Be8 Hf1 Nb3 (space group Fmmm) | r²SCAN+SOC | atomic volume: 11.9 Å3/atom
Cu2 Hf1 S1 Se2 (space group C2/m), +1.2% uniaxial strain along [010] | r2SCAN | atomic volume: 20.2 Å3/atom
Al2 Co3 Ir2 Pt1 (space group Pmmm) | PBEsol (remark: without LO-TO splitting) | ω_max(Γ): 344 cm-1
Cr1 Nb3 (space group P6_3/mmc) | AM05 (remark: doubtful: it includes the strain energy of another functional's geometry) | ΔE relative to C2/m: 68.71 meV/atom
Ir3 Sc2 Ti2 (space group R-3m), +3% uniaxial strain along [1-100], other dimensions held | PET-MAD-S 1.6 (machine-learned potential) | strain energy: 11.54 meV/atom | uniaxial stress (+ tensile, − compressive): 6.710 GPa
Ti1 W4 (space group I4/m) | AM05 | density of states N(E) averaged over approximately E_F ± 0.2 eV: 0.568 states/eV per atom
Ga5 In1 P2 Sb4 (space group P3m1), -1.5% biaxial strain in the (0001) plane | PBEsol | calculated E_gap: 0.00 eV
Co1 Pd2 Pt2 (space group I4/mmm), at 5 GPa | v2-sregTM | net magnetic moment μ: 0.60 μ_B/atom
Ba4 I1 Sb1 Te2 (space group I4/mmm) | vdW-DF-cx | Voigt–Reuss–Hill shear modulus: 16.79 GPa | polycrystalline Young's modulus (Hill): 42.61 GPa | elastic modulus C11: 82.82 GPa | elastic modulus C12: 6.91 GPa | elastic modulus C13: 6.66 GPa
Hg1 Mg1 Se2 (space group P-4m2) | PBEsol | formation energy: -0.70 eV/atom
Cu1 Na1 Se1 (space group Cmme), +2% biaxial strain in the (001) plane, other dimensions held | HSE06 | calculated E_gap: 2.77 eV
IrPtAg2Al4 (space group P4mm) | r²SCAN+SOC | calculated E_gap: 0.00 eV
Nb3 S5 Te1 (space group P31m) | rev-vdW-DF2 | density of states N(E) averaged over approximately E_F ± 0.2 eV: 0.589 states/eV per atom
As4 In7 P2 Sb1 (space group R3m) | PBEsol | atomic volume: 28.3 Å3/atom
C2 Hf3 Sc1 Te2 (space group P3m1) | rMS-RPBEl | density of states N(E) averaged over approximately E_F ± 0.4 eV: 0.319 states/eV per atom
C2H7NS (space group Cc), at 1.5 GPa | HSE06+D3 (remark: doubtful: two programs disagree under rVV10) | b-axis length: 8.762 Å | lattice constant c: 8.739 Å [experimental value: C2H7NS (Cc): a = 5.187, b = 9.311, c = 8.847 Å (193 K, X-ray diffraction, on the paper's own axes)]
Mo2 O8 Pb1 Sr1 (space group I-4), -0.8% uniaxial strain along [001] | OFR2 | atomic volume: 14.5 Å3/atom
Ag2 Ca1 Sn2 Y1 (space group P-3m1) | r2SCAN | mass per unit volume: 6.556 g/cm³ | mean distance to the closest neighbouring atom: 2.937 Å | lattice parameter a: 4.756 Å | lattice constant c: 7.527 Å | avg. NN distance at the Ag site (3 neighbors): 2.746 Å
YCuTe2 (space group C2/m) | PBEsol | calculated E_gap: 0.20 eV [experimental value: YCuTe2 (low-temperature trigonal, P-3m1): band gap 0.6 eV (ceramic)]
L12 PuAl3 | LDA | atomic volume: 18.1 Å3/atom
Al4NP2As (space group P3m1) | PBE0 | calculated minimum vertical band gap: 1.242 eV
FeCo10Ni (space group Pmm2), at 15 GPa | EAM (force field) | atomic volume: 10.4 Å3/atom
Cr1 Mo2 N1 Pd1 (space group P4/mmm) | LDA | atomic volume: 12.3 Å3/atom
Ba2 Ga1 Mg4 Sn3 (space group P-4m2), +1% uniaxial strain along [001] | r2SCAN | mean strain normal to the load axis: -0.310 %
Co1 Ge1 Ni3 Pt1 (space group P3m1) | MACE-MPA-0 (machine-learned potential) | frequency of the lowest Γ-point optical mode (negative values denote imaginary frequencies): 32.03 cm-1
Ag4 Co3 Cu1 (space group P2/m), +1% biaxial strain in the (001) plane | PBEsol | density of states N(E) averaged over approximately E_F ± 0.2 eV: 0.928 states/eV per atom | spin polarization around the Fermi energy: -64.10 % | highest spin magnetic moment among all atomic sites: 1.772 Bohr magnetons | strain energy: 2.200 meV/atom | ⟨σ_∥⟩ (tension positive): 2.492 GPa
Co7 Ti1 (space group Fm-3m), -2.25% biaxial strain in the (001) plane | PBEsol+DMFT | largest paramagnetic-state d-shell local moment at long times: 0.494 Bohr magnetons | largest instantaneous d-shell moment m_inst: 1.617 Bohr magnetons | quasiparticle mass enhancement factor m*/m_b: 1.740
F6 Tc1 (space group R-3), at 2 GPa | rVV10 | density of states N(E) averaged over approximately E_F ± 0.2 eV: 1.619 states/eV per atom
As1 Ge1 S3 (space group C2/m) | rev-vdW-DF2 | atomic volume: 22.9 Å3/atom
Al3 Cu3 Ni1 (space group R3m) | EAM (force field) (remark: doubtful: it relaxed to a cell whose proportions differ from the given one's by over 8%) | elastic modulus C44: 23.15 GPa | ν_VRH: 0.365 | longitudinal sound velocity v_l (polycrystalline): 4.559 km/s | polycrystalline shear wave velocity: 2.099 km/s | elastic-constant Debye temperature T_D: 292.8 K
Sn2ZrS4Te2 (space group P-3m1), at 6 GPa | HSE06 | calculated E_gap: 0.00 eV
Ba1 Cu4 P2 (space group R-3m), -2% biaxial strain in the (0001) plane | PBEsol | atomic volume: 15.7 Å3/atom